Computed values

We ran DFT-PBEsol on antifluorite lithium oxide (P = 3 GPa) and found that its theoretical lowest direct bandgap is 5.589 eV.
When unstrained Cs3Sb (alloy, Fd-3m) is measured, the band gap is 1.6 eV (300 K). When cubic cesium antimonide (+1.6% equibiaxial strain in (110)) is calculated with GLLB-SC, the theoretical lowest direct bandgap is 2.559 eV.
We ran DFT-PBE on trigonal Al2C4Nb3Ti3 (space group P3m1, no. 156) and found that its mean density of states in a window of roughly ±0.4 eV centred on E_F is 0.335 states/eV per atom.
We ran DFT (LDA) on hexagonal Cs2N2TeZn3 (space group P6/mmm, no. 191) and found that its formation enthalpy is -0.25 eV/atom.
When Ga2AlAs3 (space group I-4m2) is calculated with vdW-DF-cx, the theoretical bandgap energy is 0.72 eV.
When karrooite (MgTi2O5) (space group Cmcm) (-2% biaxial strain in the (100) plane) is calculated with DFT-r2SCAN (remark: doubtful), the effective mass of electrons is 1.89 m₀.
We ran PET-OMat-S (machine-learned potential) on monoclinic AuFeO7V2 (space group C2, no. 5) and found that its lowest optical phonon frequency at Γ (imaginary shown as negative) is 84.33 cm⁻¹.
We ran DFT-PBEsol on rhombohedral ordered AlP0.5As0.5 (space group R3m, no. 160) and found that its a-axis lattice constant is 3.942 Å, its lattice constant c is 19.32 Å, its volumetric mass density is 3.064 g cm⁻³ and its avg. NN distance r_NN is 2.393 Å.
We ran DFT-PBEsol on hexagonal CoNiRu2 (space group P-6m2, no. 187) (lattice parameters set to MoRu2Co values) and found that its mean density of states in a window of roughly ±0.2 eV centred on E_F is 1.202 states/eV per atom, its average v_F is 3.113 10⁵ m/s, its spin polarization ratio near the Fermi energy is 12.63 %, its maximum spin magnetic moment on a single atom is 1.221 μB, its direction-averaged Drude plasma frequency is 5.669 eV and its bare in-plane plasma frequency ω_p,ab is 6.375 eV.
We ran MACE-MPA-0 (machine-learned potential) on Be4TeSe7 (space group F-43m) and found that its atomic volume is 24.7 Å³ per atom.
We ran GFN1-xTB (tight binding) on Ag2ClI (space group P4mm) (remark: doubtful: it relaxed to a cell whose proportions differ from the given one's by over 8%) and found that its effective mass of electrons is 0.59 m₀.
When monoclinic BaSb2 (space group P2_1/m, no. 11) (+3% equibiaxial strain in (001), other strain components zero) is calculated with PET-OMat-S (machine-learned potential), the strain energy is 13.31 meV atom⁻¹ and the average in-plane stress (σ_xx + σ_yy)/2 (tensile > 0) is 1.805 GPa.
When tetragonal Ge2IrNiPd2 (space group P-4m2, no. 115) (+1.6% uniaxial deformation along [001]) is calculated with DFT (LDA), the mean density of states in a window of roughly ±0.2 eV centred on E_F is 0.391 states/eV per atom.
Experiment gives ZnS (P63mc) a volume of 19.81 Å³/atom (4-layer polytype, diffraction). We ran DFT-PBE on 4H-zinc sulfide (space group P6_3mc, no. 186) (P63mc before relaxation) and found that its atomic volume is 20.2 Å³ per atom.
When orthorhombic Li3PS3Se (space group Ama2, no. 40) is calculated with DFT (LDA) (remark: doubtful: it includes the strain energy of another functional's geometry), the formation enthalpy is -0.98 eV/atom.
When W3Mo5N8 (space group Pmm2) (Pmm2 order with 31% unlike pairs) is calculated with DFT-r2SCAN, the mean density of states in a window of roughly ±0.4 eV centred on E_F is 0.348 states/eV per atom and the configurational energy (Pm ordering taken as zero) is -48.70 meV atom⁻¹.